Computed values

MgCdSn2O6 (R3), +2% biaxial strain in the (0001) plane; rSCAN; calculated energy gap 2.08 eV
Ti₄GeSi₇ (C2, #5), +3% uniaxial strain along [001], other dimensions held; PBEsol; calculated energy gap 0.00 eV
ZrSnS₂Se₂ (P3m1, #156), -1% uniaxial strain along [1-100]; HSE06@PBE; calculated energy gap 1.18 eV
WP2 (C2/m), +1.6% uniaxial strain along [010], other dimensions held; rev-vdW-DF2; calculated energy gap 0.00 eV [expt.: unstrained WP2 (Cmc21): band gap = 0 eV (a metal, no gap)]
Mg₂SSe (P3m1, #156); PBEsol; calculated energy gap 2.69 eV
lithium lanthanum copper oxide (LiLa₄CuO₈) (Cmmm, #65), +2.4% uniaxial strain along [100]; MS2; calculated energy gap 1.25 eV
Ti₃SiGe₄ (P3m1, #156); MS2 (remark: doubtful: the gap is so narrow that the bands may be crossed or inverted); calculated energy gap 0.14 eV
WMo intermetallic (Cmmm, #65), -3% biaxial strain in the (100) plane, other dimensions held; LDA (VWN); calculated energy gap 0.00 eV
Si₁₁C (Cm, #8), +3% shear strain between [010] and [001]; PBEsol; calculated energy gap 0.00 eV
BiSbSe₂I₂ (P2₁/m, #11); HSE06; calculated energy gap 1.85 eV
MgZn₃SSe₃ (Pm, #6), +1% biaxial strain in the (001) plane; PBE0@PBE; calculated energy gap 3.35 eV
Sn2Ge2Se3Te (P4/mmm), at 0.5 GPa; HSE06; calculated energy gap 0.00 eV
barium calcium titanium oxide (BaCaTi₂O₆) (P4mm, #99), -1% biaxial strain in the (001) plane; PBE; calculated energy gap 2.13 eV
BPO₄ (I222, #23), -1.5% uniaxial strain along [100]; rSCAN; calculated energy gap 6.79 eV
indium gallium selenide (InGaSe₂) (R3m, #160); GW (G0W0 from PBEsol); calculated energy gap 1.05 eV
double perovskite Sr₂AlTaO₆ (Fm3̄m, #225); SCAN; calculated energy gap 4.01 eV